First-principles data

DFT-LDA predicts that ordered HgS$_{0.5}$Se$_{0.5}$ (P3m1, trigonal) has a formation enthalpy of -0.20 eV atom⁻¹.

DFT (PBEsol) predicts that PbMgSe2 (R-3m) has a formation enthalpy of -0.86 eV atom⁻¹.

PET-OMAD-S (machine-learned potential) predicts that ordered Ge$_{0.5}$Si$_{0.5}$C (P$\bar{4}$m2, tetragonal) has a formation enthalpy of 0.06 eV atom⁻¹.

DFT (PBEsol) predicts that ordered In$_{0.5}$Ga$_{0.5}$O (R$\bar{3}$m, rhombohedral) has a formation enthalpy of -1.54 eV atom⁻¹.

rev-vdW-DF2 predicts that ordered Ta$_{0.5}$Nb$_{0.5}$Mo (P4/mmm, tetragonal) has a formation enthalpy of -0.16 eV atom⁻¹.

DFT (PBEsol) gives TiWRuCu (P4mm) a formation enthalpy of -0.09 eV atom⁻¹.

DFT-LDA predicts that half-Heusler VCoSn has a formation enthalpy of -0.20 eV atom⁻¹.

As measured, Ni3C (R-3c) has a formation enthalpy of 38 kJ/mol (298 K). r2SCAN meta-GGA gives Ni$_{3}$C (nickel carbide) (P6$_{3}$22, hexagonal) a formation enthalpy of 0.05 eV atom⁻¹.

r2SCAN meta-GGA gives LaAuGe (P6$_{3}$mc, hexagonal) a formation enthalpy of -0.98 eV atom⁻¹.

In experiments on BeSO4 (I-4), the formation enthalpy is -288.05 kcal/mol (α, 298 K). DFT (PBEsol) gives α-beryllium sulfate a formation enthalpy of -1.96 eV atom⁻¹.

DFT (PBE) gives ordered In$_{0.5}$Ga$_{0.5}$N (P$\bar{4}$m2, tetragonal) a formation enthalpy of -0.10 eV atom⁻¹.

rev-vdW-DF2 predicts that MgSiN$_{2}$ (magnesium silicon nitride) (R$\bar{3}$m, rhombohedral) (remark: doubtful: it includes the strain energy of another functional's geometry) has a formation enthalpy of -1.03 eV atom⁻¹.

PET-OMAD-S (machine-learned potential) gives Y$_{3}$ScSb$_{4}$ (Pm$\bar{3}$m, cubic) a formation enthalpy of -1.13 eV atom⁻¹.

DFT (PBEsol) predicts that Y$_{2}$InN$_{3}$ (P$\bar{3}$m1, trigonal) has a formation enthalpy of -1.22 eV atom⁻¹.

DFT (PBEsol) predicts that ordered Hf$_{0.5}$Ti$_{0.5}$N (P$\bar{6}$m2, hexagonal) has a formation enthalpy of -1.80 eV atom⁻¹.

PET-OMAD-S (machine-learned potential) gives perovskite-type YRh$_{3}$B a formation enthalpy of -0.79 eV atom⁻¹.

PET-OMat-S (machine-learned potential) gives IrCu (P$\bar{6}$m2, hexagonal) a formation enthalpy of 0.11 eV atom⁻¹.

DFT (PBEsol) predicts that HfWSi (P3m1, trigonal) has a formation enthalpy of 0.02 eV atom⁻¹.

PET-OMAD-S (machine-learned potential) predicts that ordered Al$_{0.5}$Ga$_{0.5}$P (P$\bar{4}$m2, tetragonal) has a formation enthalpy of -0.48 eV atom⁻¹.

DFT (PBE) predicts that InAuCuSn (P3m1, trigonal) has a formation enthalpy of -0.13 eV atom⁻¹.

DFT (PBE) gives TiMoC (I-4m2) a formation enthalpy of -0.43 eV atom⁻¹.

In the lab, SrSi (Cmcm) shows a formation enthalpy of -103.4 kJ/mol, or -0.5358 eV/atom (powder, 298 K, Knudsen effusion mass spectrometry and weight loss). DFT (PBEsol) gives SrSi (strontium monosilicide) (Cmcm, orthorhombic) a formation enthalpy of -0.52 eV atom⁻¹.

PET-OMAD-S (machine-learned potential) predicts that L12 TaIr3 (Pm-3m) has a formation enthalpy of -0.69 eV atom⁻¹.

Measurements on TaAl (phase not stated) find a formation enthalpy of -19.2 kcal/mol (298 K). PET-OMat-S (machine-learned potential) gives TaAl (P4/mmm, tetragonal) a formation enthalpy of -0.23 eV atom⁻¹.